Relaxed structures from a DFT study of Co on Y's site in Y3Al5O12 (Ia-3d)

They can include metastable forms and reference structures, such as a clean host or a free molecule. Learned potentials proposed many of the starting structures, and made any amorphous part.

A periodic cell (Al20CoO48Y11, charge +2, net moment 6 μB), relaxed in DD-RSH-CAM with forces of up to 0.13 eV/Å left:
80
Lattice="6.0052 6.0052 -6.0052 6.0052 6.0052 6.0052 6.0052 -6.0052 -6.0052" pbc="T T T"
O 11.947 0.626 -9.771
Al 10.482 0.014 -9.031
Al 9.007 2.989 -9.004
O 13.252 2.58 -8.567
O 9.364 1.192 -8.429
Al 11.95 3.073 -7.468
O 8.43 3.336 -7.237
O 7.778 -0.382 -6.6
O 11.443 1.764 -6.404
O 6.555 -4.222 -6.344
O 12.584 4.231 -6.333
Al 8.99 -1.523 -6.019
Y 8.97 1.488 -6.028
Al 9.023 4.49 -6.038
Y 15.031 4.501 -5.987
Al 12.006 6.002 -6.002
Al 11.982 0.005 -5.924
O 6.572 1.779 -5.653
O 7.806 5.645 -5.625
O 10.222 -0.385 -5.447
O 13.81 6.362 -5.417
O 8.43 -2.665 -4.788
O 14.419 2.615 -4.825
O 9.597 3.348 -4.811
Y 6.014 -2.931 -4.517
Al 6.036 3.016 -4.502
Y 12.005 3.012 -4.506
O 12.41 0.595 -4.251
O 6.349 -0.608 -4.231
O 11.614 5.445 -4.209
O 8.653 1.158 -3.644
O 15.399 4.807 -3.638
O 4.802 2.407 -3.382
O 9.153 7.106 -3.438
O 13.227 8.418 -3.386
O 7.255 3.481 -3.332
Al 8.966 2.885 -3.056
Al 9.038 -2.905 -2.994
Y 4.499 0.006 -3.002
Al 7.499 -0.015 -3.027
Y 10.511 -0.006 -3.029
Y 13.501 5.996 -3.013
Al 10.506 6.065 -3.027
O 4.787 -2.402 -2.651
O 10.784 2.397 -2.651
O 13.213 3.579 -2.659
Co 7.434 6.711 -2.714
O 8.675 -1.171 -2.411
O 2.631 1.206 -2.421
O 9.523 4.686 -2.348
O 6.382 0.58 -1.808
O 11.625 6.616 -1.814
O 5.444 5.273 -1.687
Y 6.072 2.885 -1.522
Al 12.002 2.984 -1.512
Y 12.03 8.994 -1.508
O 8.452 2.599 -1.198
O 3.595 3.382 -1.239
O 9.619 8.669 -1.229
O 7.767 6.402 -0.844
O 4.236 -0.37 -0.613
O 10.285 0.344 -0.506
O 11.387 4.212 -0.403
Y 2.965 1.471 -0.061
Al 9.016 7.522 -0.051
Al 9.041 1.472 0.015
Al 11.986 6.009 -0.024
Y 8.97 4.454 0.076
O 6.621 4.228 0.349
O 5.4 1.778 0.381
O 11.475 10.243 0.365
O 10.152 6.336 0.543
O 9.643 2.605 1.225
Al 6.016 3.002 1.484
O 8.65 4.784 2.382
O 4.787 3.555 2.614
Al 7.525 5.996 2.971
Al 9.022 8.997 2.982
O 6.347 5.388 4.119
Al 6.103 5.937 5.859

A periodic cell (Al20CoO48Y11, charge +3, atomic moments summing to 4.6 μB), relaxed in r2SCAN with forces of up to 0.12 eV/Å left:
80
Lattice="6.0052 6.0052 -6.0052 6.0052 6.0052 6.0052 6.0052 -6.0052 -6.0052" pbc="T T T"
O 11.967 0.588 -9.992
Al 10.536 -0.016 -9.012
Al 9.024 2.983 -9.015
O 13.223 2.473 -8.541
O 9.413 1.195 -8.429
Al 11.94 3.064 -7.453
O 8.435 3.322 -7.244
O 7.771 -0.383 -6.621
O 11.418 1.776 -6.371
O 6.583 -4.232 -6.334
O 12.592 4.244 -6.338
Al 9.101 4.43 -6.06
Al 8.992 -1.515 -6.017
Al 11.963 0 -5.965
Y 8.981 1.477 -6.011
Y 14.998 4.507 -6
O 6.587 1.78 -5.657
O 7.755 5.543 -5.674
O 10.221 -0.389 -5.426
O 13.784 6.37 -5.388
O 8.423 -2.672 -4.782
O 14.414 2.614 -4.817
O 9.635 3.357 -4.786
Y 6.035 -2.931 -4.505
Al 6.026 3.018 -4.52
Y 12.014 3.012 -4.495
O 6.366 -0.612 -4.243
O 12.407 0.585 -4.247
O 11.576 5.437 -4.218
O 8.655 1.174 -3.634
O 15.422 4.794 -3.63
O 9.021 7.029 -3.452
O 4.812 2.406 -3.386
O 7.283 3.543 -3.391
O 13.241 8.409 -3.396
Al 9.007 -2.953 -2.989
Y 4.509 0.018 -3.017
Al 7.49 -0.001 -3.012
Y 10.5 -0.009 -3.02
Al 8.996 2.924 -3.022
Al 3.024 3.008 -3.023
Al 10.444 6.011 -3.003
Y 13.494 6.009 -3.018
O 4.795 -2.381 -2.646
O 10.797 2.367 -2.631
O 13.233 3.599 -2.642
Co 7.244 6.522 -2.617
O 8.634 -1.203 -2.402
O 2.635 1.228 -2.397
O 9.501 4.648 -2.308
O 6.373 0.614 -1.793
O 5.774 5.499 -1.812
O 11.59 6.631 -1.81
Y 6.066 2.962 -1.53
Al 12.019 2.981 -1.507
Y 12.033 8.982 -1.514
O 8.408 2.599 -1.201
O 3.637 3.396 -1.237
O 9.629 8.659 -1.25
O 7.806 6.428 -0.838
O 4.217 -0.358 -0.623
O 10.246 0.362 -0.543
O 11.379 4.22 -0.411
Y 2.997 1.506 -0.067
Al 5.997 0.02 0.007
Al 9.005 1.483 0.02
Al 11.988 6.016 -0.03
Al 9.051 7.537 -0.042
Y 8.984 4.448 0.055
O 6.619 4.245 0.341
O 5.358 1.796 0.379
O 11.417 10.253 0.375
O 10.17 6.344 0.572
O 9.671 2.6 1.222
Al 6.016 3.008 1.482
O 8.651 4.778 2.381
O 4.777 3.567 2.615
Al 7.541 6.009 2.971
O 6.413 5.402 4.203
Al 5.986 5.986 5.944
